Crystal & Space group & Case & experiment & Method & Remark & Result \\
\hline
magnetite (Fe3O4) & Fd-3m & -2% uniaxial strain along [001] & unstrained Fe3O4 (Fd-3m): volume 10.58 Å³/atom (293 K, diffraction) & SevenNet-l3i5 (machine-learned potential) & - & volume 11.1 Å³/atom \\
GaInN2 & P4/mmm & - & - & WC & - & density of states at the Fermi level 0.133 states/eV per atom \\
orthorhombic Na2BaSi4 & Ima2, orthorhombic & - & - & HSE03 & - & calculated band gap 1.37 eV \\
monoclinic Li2CdSiO4 & C2/m, monoclinic & - & Li2CdSiO4 (Pnma): volume 11.11 Å³/atom (diffraction) & GGA-PBEsol & - & volume 9.7 Å³/atom \\
tetragonal Sr2PbNbO6 & P4/mmm, tetragonal & - & - & DFT-LDA & - & density of states within about 0.2 eV of the Fermi level 0.087 states/eV per atom \\
SnSi5C4Ge2 & Pmm2 & - & - & GGA-PBE & - & volume 14.6 Å³/atom \\
tetragonal MgNi2F8 & I422, tetragonal & - & - & r²SCAN & - & largest spin moment on one atom 0.990 μB \\
trigonal Mg2ZnO3 & P-3m1, trigonal & - & - & PBEsol+D3 & - & mean electron effective mass 0.31 m_e \\
orthorhombic TaIr3O8 & Cmmm, orthorhombic & [001] axis strained uniaxially by -2.25% & - & SevenNet-l3i5 (machine-learned potential) & - & volume 11.3 Å³/atom \\
tetragonal MnCo4Ni3 & P-4m2, tetragonal & - & - & MEAM (force field) & - & bulk modulus 191 GPa \\
CaMnCoP2 & I-4m2 & - & - & GGA-PBE & doubtful: it includes the strain energy of another functional's geometry & formation energy -0.80 eV/atom \\
rhombohedral Ga7P4As2Sb & R3m, rhombohedral & [0001] axis strained uniaxially by -1.5% & - & GGA-PBE & - & volume 22.7 Å³/atom \\
tetragonal TaPtSi2 & P4/mmm, tetragonal & - & - & GGA-PBE & - & volume 14.9 Å³/atom \\
cubic lead titanate & Pm-3m, cubic & initial space group: Pm-3m & - & GGA-PBE & - & calculated band gap 1.64 eV \\
hexagonal WSnSe4 & P-6m2, hexagonal & - & - & DFT-LDA & - & lowest optical phonon at the zone centre (negative if imaginary) 26.77 cm⁻¹ \\
hexagonal VSSe & P-6m2, hexagonal & - & - & r2SCAN+rVV10 & - & density of states within about 0.2 eV of the Fermi level 0.236 states/eV per atom; spin polarisation near the Fermi level -28.09 %; largest spin moment on one atom 1.030 μB \\